Simulation summary

germanium ditelluride (P-3m1)
functional: HISS
atomic volume: 27 Å3/atom

copper chromium diselenide (R3m)
functional: PBEsol
atomic volume: 18 Å3/atom
experiment: volume 18.89 Å³/atom (diffraction)

BaAl2S2Se2 (Cccm)
functional: HSE12s
atomic volume: 28 Å3/atom

ordered In0.25Ga0.25Al0.5P (Amm2)
functional: GFN1-xTB (tight binding)
atomic volume: 23 Å3/atom

MnFe2Pd3 (P4/mmm)
functional: PET-OMat-S (machine-learned potential)
remark: not the ground state
atomic volume: 14 Å3/atom

ZnBi2TiO6 (R3)
functional: SevenNet-0 (machine-learned potential)
atomic volume: 13 Å3/atom

columbite titanium dioxide, +2.4% uniaxial strain along [010]
functional: r2SCAN+D3(BJ)-ATM
atomic volume: 10 Å3/atom
experiment: unstrained TiO2 (P42/mnm): volume 10.41 Å³/atom (diffraction)

BaYAgSe3 (Cmcm)
functional: PBEsol
atomic volume: 26 Å3/atom
experiment: volume 26.36 Å³/atom (diffraction)

CdInAsS (R3m)
functional: WC
atomic volume: 27 Å3/atom

Rh5Pb3 (Cmmm)
functional: HSE06
atomic volume: 17 Å3/atom

iron monostannide (Cmmm)
functional: HSE06
atomic volume: 19 Å3/atom
experiment: FeSn (P6/mmm): volume 18.15 Å³/atom (diffraction)

InNbCu4 (F-43m)
functional: MS0
atomic volume: 14 Å3/atom

RbYTe2 (R-3m)
functional: HSE06
atomic volume: 37 Å3/atom

In4BSb5 (Imm2)
functional: HSE06
atomic volume: 31 Å3/atom

V3MoSi2 (Fmm2)
functional: r2SCAN
atomic volume: 13 Å3/atom

ZrTi2AlB (P4/mmm)
functional: LDA
atomic volume: 16 Å3/atom

Pb2TiSe2S2 (Fmm2)
functional: HISS
atomic volume: 30 Å3/atom

Rh3CoGa2 (P-3m1)
functional: PET-OMat-S (machine-learned potential)
atomic volume: 14 Å3/atom

NiAgTe (F-43m)
functional: PBEsol
atomic volume: 18 Å3/atom

SrHg2Si2 (I4/mmm)
functional: OFR2
atomic volume: 23 Å3/atom

MoCo2 (Cmcm), at 10 GPa
functional: r2SCAN+rVV10+SOC
atomic volume: 11 Å3/atom

ordered Na1.5Li0.5SrO2 (Cm), -1% biaxial strain in the (100) plane
functional: PBEsol
atomic volume: 14 Å3/atom

hafnium oxide (P42/nmc), -1.2% biaxial strain in the (001) plane
functional: PET-OMAD-S (machine-learned potential)
atomic volume: 11 Å3/atom
experiment: unstrained HfO2 (P21/c): volume 11.53 Å³/atom (diffraction)

LaRu2Ga3 (P6/mmm)
functional: optB88-vdW
atomic volume: 19 Å3/atom

TiZnNi6 (Cmmm)
functional: PBEsol
atomic volume: 11 Å3/atom

Ag4Cu (Fmmm)
functional: HSE12s
atomic volume: 17 Å3/atom

C2H2O4 (P21/c), at 1 GPa
functional: HSE06+D3(BJ)
atomic volume: 9 Å3/atom
experiment: C2H2O4 (P21/c) at ambient pressure: volume 9.70 Å³/atom (228 K, diffraction)

CaCdZnS3 (Cm)
functional: r2SCAN+D3(BJ)-ATM
atomic volume: 25 Å3/atom

barium metaniobate (P4/mmm)
functional: r2SCAN
atomic volume: 14 Å3/atom
experiment: BaNb2O6 (P21/c): volume 13.86 Å³/atom (diffraction)

Y5Si (C2/m)
functional: PBEsol
atomic volume: 29 Å3/atom

CuNiGaAl (P4mm)
functional: MS0
atomic volume: 12 Å3/atom

Mg2HgSTe2 (Imm2)
functional: r2SCAN
atomic volume: 31 Å3/atom